DFT results

With GGA-PBE, we obtain for delta1-MoN (+3% biaxial strain in the (0001) plane, other dimensions held) (remark: without LO-TO splitting) a top optical phonon of 430 cm⁻¹.

With LDA, we obtain for ordered PdGe0.5Si0.5 (P2_1) (-1.2% biaxial strain in the (001) plane) a density of states within about 0.2 eV of the Fermi level of 0.283 states/eV per atom.

Calculations on CaAl2HfO6 (Imm2) with AM05 (remark: doubtful: it includes the strain energy of another functional's geometry) yield an energy of formation of -3.25 eV per atom.

Calculations on an ultrathin sheet of ZrSe2 with GGA-PBE yield a calculated smallest direct gap of 1.123 eV.

Calculations on MnFeNi2 (Imm2) (+0.5% biaxial strain in the (100) plane) with GGA-PBEsol yield a longest distance from Mn to its first shell of neighbours of 2.510 Å and a strain normal to the (100) plane of -0.480 %.

With GGA-PBE, we obtain for IrPt7 (Cmmm) a density of states within about 0.2 eV of the Fermi level of 1.637 states/eV per atom.

With LDA, we obtain for K2ReCl3Br3 (R3m) a calculated band gap of 0.58 eV.

With GGA-PBEsol, we obtain for RhCo2 (C2/m) (-3% uniaxial strain along [010]) (remark: doubtful) an energy relative to the unstrained cell of 11.70 meV/atom.

With PET-MAD-S 1.6 (machine-learned potential), we obtain for h-MgO a volume of 11.0 Å³ per atom. In experiments on MgO (Fm-3m), the volume is 9.34 Å³/atom (diffraction).

Calculations on ordered Sn0.75Ge0.25O (Cm) with rev-vdW-DF2 yield a calculated smallest direct gap of 1.721 eV.

Calculations on inverse spinel Mg2SnO4 (Imma) (+4.5% shear strain between [010] and [001]) with GGA-PBE yield a mean distance to the nearest neighbour of 2.034 Å, a shortest distance from O to its first shell of neighbours of 1.989 Å and a longest distance from O to its first shell of neighbours of 2.142 Å.

With GGA-PBE, we obtain for CuAu-ordered CuInSe2 a volume of 25.4 Å³ per atom. In the lab, CuInSe2 (I-42d) shows a volume of 24.29 Å³/atom (diffraction).

Calculations on LaYAl2O6 (I-42m) with LDA yield a calculated band gap of 3.58 eV.

With GGA-PBEsol, we obtain for ordered ZnS0.5Se0.5 (P-4m2) a static permittivity of 9.7.

With r²SCAN, we obtain for hcp Re (P6_3/mmc) a lowest optical phonon at the zone centre (negative if imaginary) of 21.25 cm⁻¹.

With LDA, we obtain for ordered InTe0.5Se0.5 (R3m) a volume of 31.2 Å³ per atom.

With HSE06@PBE, we obtain for Be3HgO4 (I-42m) a calculated smallest direct gap of 3.279 eV.

Calculations on HfWTi2Si4 (Pm) (+3% biaxial strain in the (010) plane) with r²SCAN yield a volume of 15.5 Å³ per atom.

Calculations on GeSi5 (Imm2) (+3.6% shear strain between [100] and [001]) with GGA-PBEsol yield an energy relative to the unstrained cell of 5.934 meV/atom and a shear stress of 2.571 GPa.

Calculations on Hf2TiVO8 (Cm) (-1.5% uniaxial strain along [001]) with r²SCAN (remark: doubtful) yield a mean electron mass of 3.91 electron masses.

With PET-OMat-S (machine-learned potential), we obtain for WMo (R3) (+0.5% uniaxial strain along [1-100]) a volume of 16.3 Å³ per atom.

Calculations on Ba2CaTi3O9 (P-3m1) with GGA-PBEsol yield a volume of 12.1 Å³ per atom.

Calculations on trigonal Se (P3_221) (+1% biaxial strain in the (0001) plane) with PBE+D3(BJ) yield a volume of 24.8 Å³ per atom. Measurements on unstrained Se (P3121) find a volume of 27.26 Å³/atom (diffraction).

With PBE+D3(BJ), we obtain for SnGeCS (R3m) a density of states within about 0.2 eV of the Fermi level of 0.279 states/eV per atom and a mean Fermi velocity of 6.909 10⁵ m/s.